First-principles data

GGA-PBEsol run on InCuAgPd (space group No. 156) finished: volume = 16.2 Å³ per atom
GFN1-xTB (tight binding) run on Pb3Se2Te (space group No. 12), +1% (001) biaxial strain finished: volume = 27.5 Å³ per atom
GGA-PBE run on Ga2InLuO6 (space group No. 8) finished: volume = 12.5 Å³ per atom
PET-OMAD-S (machine-learned potential) run on GeSiN2O (space group No. 9), +1.5% (100) biaxial strain finished: volume = 13.2 Å³ per atom
RPBE run on PbLi2GeSe4 (space group No. 82) finished: volume = 30.6 Å³ per atom
GGA-PBE run on Cr6AuGe4 (space group R-3m) finished: volume = 13.9 Å³ per atom
GGA-PBE run on Hg4S3Se (space group No. 166), at p = 1.5 GPa finished: volume = 21.9 Å³ per atom
GGA-PBEsol run on Sn2SSe (space group P21/m) finished: volume = 24.6 Å³ per atom
GGA-PBEsol run on PtNi3Si4 (space group Pm) finished: volume = 12.6 Å³ per atom
r²SCAN run on SnSi11 (space group P3m1), -1.5% biaxial strain in the (0001) plane finished: volume = 20.6 Å³ per atom
PET-OMat-S (machine-learned potential) run on Ru (space group Im-3m) finished: volume = 14.3 Å³ per atom; vs experimental value: Ru (P63/mmc): volume 13.55 Å³/atom (diffraction)
SevenNet-0 (machine-learned potential) run on BaSrZrRuO6 (space group Pmmm) finished: volume = 14.1 Å³ per atom
DFT-LDA run on GaCr4SiC2 (space group No. 187) finished: volume = 10.3 Å³ per atom
DFT-LDA run on InPdAu2 (space group No. 123), -3% (001) biaxial strain finished: volume = 16.6 Å³ per atom
rev-vdW-DF2 run on MoTaSnSe6 (space group No. 156) finished: volume = 22.7 Å³ per atom
Stillinger-Weber (force field) run on HgZnSe2 (space group R3m) finished: volume = 25.3 Å³ per atom
GGA-PBE run on Ge2Si (space group Imm2) finished: volume = 22.8 Å³ per atom
PET-OMat-S (machine-learned potential) run on HgAu3MnBe3 (space group No. 146) finished: volume = 14.6 Å³ per atom
EAM (force field) run on Fe2Ni (space group No. 164) finished: volume = 11.4 Å³ per atom
GGA-PBEsol run on Sn8Cu3Au5 (space group No. 10) finished: volume = 20.9 Å³ per atom
rev-vdW-DF2 run on Sc2Ge2O5 (space group P-3m1) finished: volume = 13.1 Å³ per atom
GGA-PBEsol run on ZrTiSi2 (space group Pmmm), at 4 GPa finished: volume = 15.4 Å³ per atom
GGA-PBE run on PbSnGeSi3N8 (space group No. 6), -1% (001) biaxial strain finished: volume = 12.7 Å³ per atom
GGA-PBE run on Cd2SiO4 (space group Pbam) finished: volume = 11.2 Å³ per atom
PET-OMat-S (machine-learned potential) run on wurtzite InN, uniaxial strain ε = +0.75% along [1-100] finished: volume = 16.1 Å³ per atom; vs experimental value: unstrained InN (P63mc): volume 15.39 Å³/atom (diffraction)
SevenNet-0 (machine-learned potential) run on NiPtGe (space group No. 6) finished: volume = 14.3 Å³ per atom
PW91 run on Sn2HgCdS4 (space group No. 156) (remark: doubtful: it relaxed to a cell whose proportions differ from the given one's by over 8%) finished: volume = 28.7 Å³ per atom
GGA-PBE run on NiSrOTe (space group No. 63), at p = 6 GPa finished: volume = 20.0 Å³ per atom
GFN1-xTB (tight binding) run on hexagonal close-packed Ir, +3% (11-20) biaxial strain (remark: doubtful) finished: volume = 15.8 Å³ per atom; vs experimental value: unstrained Ir (Fm-3m): volume 14.15 Å³/atom (diffraction)
r²SCAN run on CdS (space group No. 186) finished: volume = 25.5 Å³ per atom; vs experimental value: CdS (F-43m): volume 24.81 Å³/atom (diffraction)
GGA-PBE run on TaRuSr2O6 (space group No. 123) finished: volume = 13.0 Å³ per atom
DFT-LDA run on Cu2AuBr3 (space group No. 156) finished: volume = 22.3 Å³ per atom